Cu3VSeS3 (R3m), +1.5% biaxial strain in the (0001) plane | r2SCAN meta-GGA | energy relative to the unstrained cell 1.835 meV/atom | mean in-plane stress, positive in tension 1.123 GPa
InGaAl2P4 (P3m1), +3% biaxial strain in the (0001) plane, other dimensions held | GW (G₀W₀@PBE) | calculated smallest direct gap 1.579 eV
Nb2TaCN2 (I4mm) | SevenNet-l3i5 (machine-learned potential) | shear modulus (Hill average) 107.3 GPa | Young's modulus (Hill average) 285.0 GPa | elastic constant C11 437.9 GPa | elastic constant C12 274.2 GPa | elastic constant C13 166.0 GPa | elastic constant C33 421.9 GPa
h-ScN (P63/mmc) | r2SCAN0 | calculated band gap 2.48 eV; vs experimental value: ScN (Fm-3m): band gap 0.9 eV
lonsdaleite (C), pressure: 2 GPa | LDA (VWN) | mean electron mass 0.38 m_e; vs experimental value: C (diamond, Fd-3m) at ambient pressure: electron mass 0.386 m_e (single crystal, conductivity, time-resolved cyclotron resonance)
LaMn2Os2B4 (P42) | DFT (PBE) | largest spin moment on one atom 1.290 μB
Ge2Sc2Te5 (P-3m1), biaxially strained by -1.2% in the (0001) plane | rVV10 | volume 29.3 Å³/atom
ScNbO4 (scandium niobium oxide) (P-4m2) | DFT-LDA (remark: doubtful) | mean electron mass 0.59 m_e
CsCl-type RuSc, biaxially strained by +3% in the (111) plane | r2SCAN meta-GGA | density of states within about 0.2 eV of the Fermi level 0.836 states/eV per atom | mean Fermi velocity 5.394 10⁵ m/s | energy relative to the unstrained cell 16.58 meV/atom | mean in-plane stress, positive in tension 5.446 GPa
Hf3Zr3N4O6 (Cm), +3% uniaxial strain along [010] | HSE06@PBE | calculated smallest direct gap 4.355 eV
BiFe2AsO6 (R3), biaxially strained by +3% in the (0001) plane | DFT (PBEsol) | density of states within about 0.2 eV of the Fermi level 0.442 states/eV per atom | spin polarisation near the Fermi level -99.16 % | largest spin moment on one atom 3.534 μB | mean in-plane stress, positive in tension 7.640 GPa
ordered GeS0.5Se0.5, two-dimensional structure, biaxially strained in plane by -1.2% | DFT (PBEsol) (remark: doubtful) | mean electron mass 0.26 m_e
FeTaO4 (Cmm2) | DFT (PBEsol) (remark: not the ground state) | volume 11.2 Å³/atom
ordered Sn0.5Si0.5O2 (Cmmm), +1.6% uniaxial deformation along [100] | DFT (PBEsol) | energy relative to the unstrained cell 2.964 meV/atom | uniaxial stress, positive in tension 6.278 GPa
zincblende InAs (F-43m), (001) biaxial strain, ε∥ = +2%, ε⊥ = 0 | PBE+D3 (remark: without LO-TO splitting) | top optical phonon 195 cm-1; vs experimental value: unstrained InAs (F-43m): highest zone-centre phonon 216.3 cm⁻¹ (Raman line scan)
ScInAlN3 (P3m1) | r2SCAN meta-GGA (remark: doubtful: it includes the strain energy of another functional's geometry) | energy of formation -1.05 eV/atom
Nb4HfC2N3 (R3m), (0001) biaxial strain, ε∥ = +1.6%, ε⊥ = 0 | DFT (PBEsol) | density of states within about 0.2 eV of the Fermi level 0.363 states/eV per atom | energy relative to the unstrained cell 11.60 meV/atom | mean in-plane stress, positive in tension 10.54 GPa
B2 MgAg (Pm-3m) | DFT (PBEsol) | density of states within about 0.2 eV of the Fermi level 0.288 states/eV per atom | mean Fermi velocity 12.60 10⁵ m/s
MoWS2Se2 (P3m1), -1% uniaxial deformation along [11-20] | GFN1-xTB (tight binding) | volume 18.1 Å³/atom
Pb7SeTe6 (C2/m) | DFT (PBEsol) | energy of formation -0.39 eV/atom
ordered Si0.5Ge0.5 (Amm2), biaxially strained by +2.4% in the (100) plane | DFT-LDA | volume 21.4 Å³/atom
Ag3Cd3Sn2 (Pmm2) | PET-OMAD-S (machine-learned potential) (remark: doubtful: it relaxed to a cell whose proportions differ from the given one's by over 8%) | energy of formation 0.01 eV/atom
Pt-Fe-Co-Ni compound PtFeCo3Ni3 (P4mm), biaxially strained by -1.5% in the (001) plane | DFT (PBE) | strain normal to the (001) plane 1.917 %
TiTaSiGe (Pmm2), +2% uniaxial strain along [010] | DFT-LDA | density of states within about 0.2 eV of the Fermi level 0.538 states/eV per atom
GaNbC2 (gallium niobium carbide) (P63mc), fixed GaVC2 cell | DFT (PBE) | lowest optical phonon at the zone centre (negative if imaginary) 62.93 cm⁻¹
VMoO5 (vanadium molybdenum oxide) (I4mm) | revTPSS (remark: doubtful: it includes the strain energy of another functional's geometry) | energy of formation -1.87 eV/atom
Ti2CSn MAX phase, biaxially strained by +1.6% in the (0001) plane | DFT-LDA | density of states within about 0.2 eV of the Fermi level 0.449 states/eV per atom | energy relative to the unstrained cell 6.289 meV/atom | mean in-plane stress, positive in tension 5.179 GPa
NaBaZrBiO6 (F-43m) | revPBE (remark: doubtful: it includes the strain energy of another functional's geometry) | energy of formation -2.10 eV/atom
VIn3O6 (vanadium indium oxide) (R3) | PET-OMat-S (machine-learned potential) | lowest optical phonon at the zone centre (negative if imaginary) 125.0 cm⁻¹
β-AlCo, under uniaxial strain of +2% in the [111] direction, other dimensions fixed | DFT (PBE) | lowest optical phonon at the zone centre (negative if imaginary) 297.6 cm⁻¹
spinel-type AlFe2O4 | DFT (PBE) | density of states within about 0.4 eV of the Fermi level 0.376 states/eV per atom | largest spin moment on one atom 3.976 μB
InGa3Te2Se2 (P3m1), -1% biaxial strain in the (0001) plane | PBE+D3(BJ) | volume 28.0 Å³/atom